First-principles data

| Formula | Symmetry | System | Functional | Remark | Result | experiment |
|---|---|---|---|---|---|---|
| TiHfSi4 | F222 | - | DFT-PBEsol | - | formation enthalpy -0.6 eV atom⁻¹ | - |
| NbWS2Se2 | P3m1 | neutral Li_i center, supercell size: 24 atoms, reference: pure elements | PET-MAD-S 1.6 (machine-learned potential) | doubtful: it includes the strain energy of another functional's geometry | formation energy E_f -2.0 eV | - |
| Ag | - | (111) film, about 12 Å thick, with Au for the outermost Ag | DFT-PBEsol | - | work function 5.1 eV | - |
| MoWSSe3 | P3m1 | neutral W_Mo center, 24-atom simulation cell | PBE+D3(BJ) | - | calculated largest gap near EF 0.706 eV; calculated highest occupied to lowest unoccupied eigenvalue gap 0.706 eV | - |
| Sn8AuPd | C222 | - | DFT-PBEsol | doubtful | electronic density of states near the Fermi level (within about 0.2 eV) 0.419 states/eV per atom | - |
| GeSi2C2Sn | P3m1 | neutral Ge vacancy, 24-atom cell | AM05 | - | electronic density of states near the Fermi level (within about 0.4 eV) 0.188 states/eV per atom | - |
| Re2Al | I4/mmm | Mn substituting for Re, 1 in 18 | revPBE | - | electronic density of states near the Fermi level (within about 0.4 eV) 0.452 states/eV per atom | - |
| (001) ZrHfN2 surface | I41/amd | t_film = 6.8 Å | vdW-DF-cx | - | work function 2.1 eV | - |
| (10-10) wurtzite zinc monoselenide surface | - | t_film = 10.5 Å | revPBE+D3(BJ) | doubtful: it includes the strain energy of another functional's geometry | γ_surf 0.6 J/m^2 | ZnSe (F-43m): surface energy = 0.6 J/m² ((110) face, fracture energy, fracture experiments) |
| HgCd4MgSe6 | Cm | - | AM05 | - | cell volume per atom 29 Å^3/atom | - |
| beta-trisilicon tetranitride | - | Sb_Si center, 1/12 substitution | PBE+D3(BJ) | - | calculated largest gap near EF 1.761 eV; calculated highest occupied to lowest unoccupied eigenvalue gap 0.000 eV | undoped Si3N4 (amorphous): band gap = 5.0 eV (298 K) |
| (010) HgP4 surface | P21/c | t_film = 7.8 Å | DFT-PBEsol | - | ionisation energy 4.8 eV | - |
| BiSnSbTe4 | R3m | - | DFT (LDA) | - | bulk modulus K 43 GPa | - |
| Al8As7Sb | Pm | neutral H_i center, 32-atom simulation cell | DFT-r2SCAN | - | largest displacement of a host atom 0.405 angstrom | - |
| Pt2GeSi | P21/m | As_Ge center, 25% As-doped | DFT-PBE | - | electronic density of states near the Fermi level (within about 0.4 eV) 0.325 states/eV per atom | - |
| potassium hexafluorobismuthate(V) | Ia-3 | Cs_K center, 1/4 substitution | DFT (LDA) | - | substitution energy 0.1 eV | - |
| ScTaRuFe | P4mm | (110) surface, 8.7 Å film | RPBE | - | work function 4.2 eV | - |
| (010) Au2Ag surface | Immm | t_film = 10.2 Å | DFT (LDA) | - | electronic density of states near the Fermi level (within about 0.2 eV) 0.271 states/eV per atom | - |
| W2NbC2N | P3m1 | neutral C_i center, supercell size: 24 atoms, reference: pure elements | DFT-PBEsol | doubtful: it includes the strain energy of another functional's geometry | formation energy E_f 4.4 eV | - |
| Na3HF2 | C2/m | (001) surface, 6.3 Å film | HSE06@PBE | - | ionisation energy 5.6 eV | - |
| hcp copper | P63/mmc | Zn_Cu center, 6.25% Zn doping, -1.2% biaxial strain in the (0001) plane | LDA (VWN) | - | electronic density of states near the Fermi level (within about 0.4 eV) 0.311 states/eV per atom | - |
| Pb2TiNbO6 | P4/mmm | neutral O vacancy (next to 2 Nb), 30-atom cell, from the pure elements | SevenNet-0 (machine-learned potential) | - | formation energy E_f 4.8 eV | - |
| Cs2Mg2Br3I3 | P-6m2 | - | DFT-PBEsol | - | cell volume per atom 37 Å^3/atom | - |
| SiGe3 | P-4m2 | - | DFT-PBEsol | - | Hill shear modulus 52.39 GPa; isotropic Young's modulus in the Voigt–Reuss–Hill (VRH) scheme 127.6 GPa; ΔH_mix from the Fd-3m end members Si and Ge 14.98 meV atom⁻¹; ν_VRH 0.218; vL (polycrystal) 5.618 km/s; polycrystalline transverse sound velocity 3.374 km/s | - |
| NaSbSSe | R3m | (11-20) surface, 6.1 Å film | DFT-PBE | - | EA 4.0 eV | - |
| germanium(IV) oxide | I41/amd | - | DFT-PBEsol | - | calculated minimum vertical band gap 2.923 eV | GeO2 (rutile, P42/mnm): band gap = 4.6 eV (single crystal, spectroscopic ellipsometry) |
| KLaHf2O6 | Imm2 | (100) surface, 5.9 Å film | HSEsol | - | calculated energy band gap 4.8 eV | - |
| ZrHf2S3Se3 | - | neutral V_S center (next to 2 Hf and 1 Zr) in a sheet, 27-atom simulation cell | DFT-PBEsol | - | work function 4.9 eV | - |
| Al3As2Sb | Imm2 | - | DFT-PBE | - | cell length a 4.171 angstrom; b-axis lattice constant 12.50 angstrom; c-axis lattice parameter 5.889 angstrom; D_calc 3.812 g/cm³; average nearest-neighbour interatomic distance 2.515 angstrom; smallest interatomic separation 2.488 angstrom | - |
| Pb3SnSe4 | Pm-3m | - | DFT-PBEsol | - | D_calc 7.846 g/cm³; average nearest-neighbour interatomic distance 3.034 angstrom; cell length a 6.069 angstrom; Pb–neighbour distance averaged over the 6 closest atoms 3.034 angstrom; Sn–neighbour distance averaged over the 6 closest atoms 3.034 angstrom | - |
| VCsBr3 | P63/mmc | neutral Va_Br center, 30-atom simulation cell | DFT-HSE06 | not the ground state | calculated largest gap near EF 2.337 eV; calculated highest occupied to lowest unoccupied eigenvalue gap 2.337 eV; net spin magnetic moment per cell 19 Bohr magnetons; largest local magnetic moment (spin contribution) 2.853 Bohr magnetons | - |
| SnGeSe2 | Pmc21 | two-dimensional (2D) nanosheet, 1-layer slab | PET-OMat-S (machine-learned potential) | doubtful: it includes the strain energy of another functional's geometry | formation enthalpy -0.3 eV atom⁻¹ | - |